Calculated properties

## TaTiN (P4/nmm)
MACE-MPA-0 (machine-learned potential) results
remark: without LO-TO splitting
highest zone-center phonon: 474 cm-1

## CuGa3Sb2Se2 (P-4m2)
PBEsol results
volume: 25.0 Å³/atom

## K2AuP (Cmcm)
PET-OMAD-S (machine-learned potential) results
shear modulus (Hill average): 10.07 GPa
Young's modulus (Hill average): 26.13 GPa
Poisson's ratio (Hill average): 0.297
longitudinal speed of sound in a polycrystal: 2.734 km/s
transverse speed of sound in a polycrystal: 1.468 km/s
elastic Debye temperature: 162.3 K

## Sc3Se2S2 (C2/m), biaxial ε_∥ = +2%, (001) plane
r2SCAN results
lowest optical phonon at the zone centre (negative if imaginary): 101.7 cm⁻¹

## SrYZn2Ga2 (P-3m1)
r2SCAN results
remark: without LO-TO splitting
highest zone-center phonon: 210 cm-1

## Ir10NiPt (I4/mmm)
r2SCAN results
density of states within about 0.4 eV of the Fermi level: 1.047 states/eV per atom
highest zone-centre vibration of the computed cell: 196.0 cm⁻¹
energy of mixing from Ir5Pt and Ir5Ni in the P4/mmm structure: 0.743 meV/atom

## MoTeS4 (P2/m)
vdW-DF-cx results
remark: doubtful: it includes the strain energy of another functional's geometry
energy of mixing from TeS2 and MoS2 in the R-3m structure: 136.0 meV/atom

## ZnSeSC2O6F6 (R3)
r2SCAN+D3(BJ) results
density: 3.018 g/cm³
mean distance to the nearest neighbour: 1.471 Å
lattice constant a: 4.992 Å
lattice constant c: 31.39 Å
mean distance from S to its 3 nearest neighbours: 1.456 Å
mean distance from Se to its 3 nearest neighbours: 1.630 Å

## SnMoS4 (R3m)
HSE06+D3(BJ) results
computed band gap: 0.53 eV

## Ti4GeC2S (P-6m2)
r2SCAN+rVV10 results
volume: 12.8 Å³/atom

## Mg2Y (I4/mmm)
PET-OMAD-S (machine-learned potential) results
remark: doubtful: it relaxed to a cell whose proportions differ from the given one's by over 8%
elastic constant C44: 38.83 GPa
Poisson's ratio (Hill average): 0.258
longitudinal speed of sound in a polycrystal: 4.672 km/s
transverse speed of sound in a polycrystal: 2.668 km/s
elastic Debye temperature: 301.1 K

## Hf4RhCu (P4/mmm), with the lattice vectors of Hf4RhAu
PBEsol results
resistivity at 300 K: 27.5 μΩ cm

## In3AlP4 (R3m), on the lattice of In3AlAs4
HSE06 results
computed band gap: 1.19 eV
experiment: In3AlP4 (alloy, P63mc): band gap = 2.05 eV (nanostructure, 300 K, cathodoluminescence)

## BaCaLa2Ir (P4/mmm)
r2SCAN results
resistivity times mean free path, ρλ (along c): 23.72 10⁻¹⁶ Ω m²

## Sr3GaPO3 (P6_3/mmc)
r2SCAN+D4 results
volume: 21.9 Å³/atom

## Ga2PAs (P3m1)
HSE06 results
lattice constant a: 3.929 Å
lattice constant c: 19.43 Å
density: 4.706 g/cm³
mean distance to the nearest neighbour: 2.398 Å
shortest distance from P to its first shell of neighbours: 2.376 Å
longest distance from P to its first shell of neighbours: 2.396 Å

## BaAu2SiTe3Se (P1), +0.8% [100] uniaxial strain
GW (G₀W₀@HSE06) results
computed smallest direct gap: 1.672 eV

## TiTaHfRu3 (P3m1), with the lattice vectors of TiTaNbRu3
PBEsol results
resistivity times mean free path, ρλ (along c): 11.80 10⁻¹⁶ Ω m²

## AgCuCdSiTe4 (I-4), biaxial ε_∥ = +1%, (110) plane
HSE06 results
computed smallest direct gap: 1.086 eV
energy relative to the unstrained cell: 1.481 meV/atom
mean in-plane stress, positive in tension: 0.793 GPa

## AuCd2GaTe4 (I-42m)
PBEsol results
formation energy: -0.27 eV/atom

## Fe6AlGaSi4 (I4/mmm), +3% uniaxial strain along [001]
AM05 results
density of states within about 0.4 eV of the Fermi level: 0.667 states/eV per atom
energy relative to the unstrained cell: 8.133 meV/atom
uniaxial stress, positive in tension: 8.335 GPa

## Sc3InBN5 (Imm2)
r2SCAN results
formation energy: -0.90 eV/atom

## Pb5SSeTe3 (R3m)
MS1 results
volume: 31.5 Å³/atom

## cubic CaZrF6 (Fm-3m)
HSE06 results
volume: 19.5 Å³/atom

## ilmenite-type ZnSiO3 (R-3), -0.75% uniaxial strain along [1-100]
rigid-ion Morse (force field) results
remark: without LO-TO splitting
highest zone-center phonon: 924 cm-1

## SeO2 (C2/c)
PET-OMat-S+D3(BJ) (machine-learned potential) results
volume: 15.6 Å³/atom
experiment: SeO2 (P42/mbc): volume = 14.58 Å³/atom (139 K, diffraction)

## HgInBr (F-43m)
PBEsol results
remark: without LO-TO splitting
highest zone-center phonon: 73 cm-1

## Ga3AlP2As2 (Fmm2)
PET-OMAD-S (machine-learned potential) results
volume: 21.4 Å³/atom

## Ir3PtCu4 (P4/mmm)
WC results
density of states within about 0.2 eV of the Fermi level: 1.383 states/eV per atom

## Mg3Y2Zr (P4/mmm)
PET-OMAD-S (machine-learned potential) results
formation energy: -0.01 eV/atom

## Sc4S2TeSeH4 (C2/m)
DD-r2SCANH results
computed band gap: 1.69 eV

## YCu2Ga3 (P6/mmm)
PBEsol results
volume: 15.9 Å³/atom